Compound & Symmetry & Functional & Bulk modulus [GPa] & experiment \\
\hline
MnMgN2 & R-3m & r2SCAN & 218 & - \\
gittinsite (ZrCaSi2O7) & - & r2SCAN & 147 & - \\
LiCa2C3H & P4/mbm & r2SCAN+rVV10 & 81 & - \\
Ta8Ni2O15 & C2/c & r2SCAN & 201 & - \\
AlZn2AgTe4 & I-42m & r2SCAN & 49 & - \\
Si3Te2S & P-3m1 & r2SCAN+rVV10 & 60 & - \\
NbAs2 & C2/m & r2SCAN & 135 & - \\
TiPb3O5 & Pmmn & r2SCAN+rVV10 & 51 & - \\
VCrC & P21212 & PBEsol & 286 & - \\
Ru3Si & P4/mmm & r2SCAN & 304 & - \\
Ba5SiO4Cl6 & C2/c & r2SCAN & 37 & - \\
CaSb4Te7 & P-3m1 & r2SCAN & 23 & - \\
Th4P3S & R-3m & r2SCAN & 117 & - \\
TaFeLaCaO6 & Pc & r2SCAN+U & 157 & - \\
Cs3Sb2Br9 & P-3m1 & r2SCAN+rVV10 & 16 & bulk modulus = 13.1 GPa (trigonal layered halide perovskite, powder, high-pressure synchrotron XRD) \\
PtTiSi & Pnma & r2SCAN & 204 & - \\
Mn9Nb2Ge8 & Pnma & r2SCAN & 104 & - \\
AlIn2Pd5 & Pbam & r2SCAN & 152 & - \\
Cd3Al2Se6 & R3 & r2SCAN & 36 & - \\
In3S & R-3m & r2SCAN+rVV10 & 45 & - \\
Sc2Se2S & C2/m & r2SCAN+rVV10 & 58 & - \\
thortveitite (Sc2Si2O7) & C2/m & r2SCAN & 173 & - \\
TiS & P63/mmc & r2SCAN & 146 & - \\
In4Sb3P & P-43m & r2SCAN+rVV10 & 50 & - \\